Calculated properties

At the r2SCAN level, Hf3ScN4 [Pm-3m] shows a density of 11.56 g/cm³, a mean distance to the nearest neighbour of 2.252 Å, a lattice constant a of 4.505 Å and a mean distance from the Sc site to its 6 nearest neighbours of 2.252 Å. At the PBEsol+D3(BJ) level, InSbSe₂Te [R3m, No. 160] shows an energy of formation of -0.28 eV per atom. According to MACE-MPA-0 (machine-learned potential), C₅Si₇ [P3m1, No. 156] has a volume of 11.8 Å³ per atom. According to PBE, VBiTe₄ [Cmmm, No. 65] (at 0.5 gigapascals) has a volume of 33.7 Å³ per atom. According to PET-OMAD-S+D3(BJ) (machine-learned potential), Se₂S [C2, No. 5] (-3% (001) biaxial strain) (remark: doubtful: it relaxed to a cell whose proportions differ from the given one's by over 8%) has an energy relative to the unstrained cell of 4.301 meV/atom and a mean in-plane stress, positive in tension of -1.195 GPa. At the PBEsol+D3(BJ) level, cubic perovskite AlLaO₃ (+1.5% [111] uniaxial strain) shows a calculated band gap of 3.19 eV. Measurements on unstrained AlLaO3 (perovskite, R-3c) find a band gap of 5.6 eV. At the PET-OMAD-S (machine-learned potential) level, hexagonal close-packed Pd (-2% (10-10) biaxial strain) shows an energy relative to the unstrained cell of 6.554 meV/atom and a mean in-plane stress, positive in tension of -3.706 GPa. According to GLLB-SC, GeSi2O6 [C222] (-1.5% biaxial strain in the (001) plane) has a mean electron mass of 0.59 electron masses. At the BLYP level, γ-CuBr [F-43m, No. 216] (remark: without LO-TO splitting) shows a top optical phonon of 106 cm⁻¹. In experiments on it, the highest zone-centre phonon is 135 cm⁻¹ (77 K, inelastic neutron scattering). At the PBE level, PbMgS2 [R-3m] shows a calculated band gap of 0.83 eV. According to PBEsol, GaAlO3 [R32] (R32 order with 29% unlike pairs) has a volume of 9.2 Å³ per atom. According to r2SCAN, RuNi2Cu [P-6m2] has a density of states within about 0.2 eV of the Fermi level of 1.025 states/eV per atom and a mean Fermi velocity of 3.368 10⁵ m/s. According to HSE06, SnVS₄ [P3m1, No. 156] has a largest spin moment on one atom of 1.343 μB. At the PBE level, Nb2P5 [Pnma] (-1% biaxial strain in the (001) plane) shows a volume of 15.8 Å³ per atom. According to PBE, RbKBrI [P4/mmm] (+3.6% biaxial strain in the (001) plane) has a mean electron mass of 0.38 electron masses. According to r2SCAN+D3(BJ), W4S3Se4Te [P3m1] (at 2 GPa) has a calculated smallest direct gap of 0.885 eV. According to PBEsol, orthorhombic NiGe [Pnma] (+1.6% uniaxial strain along [100]) has a density of states within about 0.2 eV of the Fermi level of 0.273 states/eV per atom. According to TASK, SnSi₅ [P3m1, No. 156] has a mean electron mass of 0.28 electron masses. According to PBE, NbZrSi₂ [Pm, No. 6] (remark: doubtful: it includes the strain energy of another functional's geometry) has an energy of formation of -0.74 eV per atom. At the r2SCAN+D3(BJ) level, ReNbS₂Se₂ [P-6m2, No. 187] (+1.5% (0001) biaxial strain) shows a calculated band gap of 0.00 eV. At the PBEsol level, Ni₂CoRuSi₈ [P4mm, No. 99] (-4.5% (100) biaxial strain) shows a lattice constant c of 10.53 Å, a density of 5.491 g/cm³, a mean distance to the nearest neighbour of 2.266 Å, a shortest distance from Co to its first shell of neighbours of 2.208 Å, a longest distance from Co to its first shell of neighbours of 2.336 Å and a strain normal to the (100) plane of 4.629 %. According to GFN1-xTB (tight binding), AlB7P8 [Fmm2] has a volume of 16.6 Å³ per atom. At the LDA level, AgGaSSe [Cm] (on the lattice of InGaSSe) shows a calculated band gap of 0.00 eV. As measured, AgGaSSe (alloy, I-42d) has a band gap of 2.33 eV (nanostructure, UV-vis absorption edge extrapolation). According to PBE+D3(BJ), Cd₃MgS₂Se₂ [P3m1, No. 156] has a mean electron mass of 0.12 electron masses.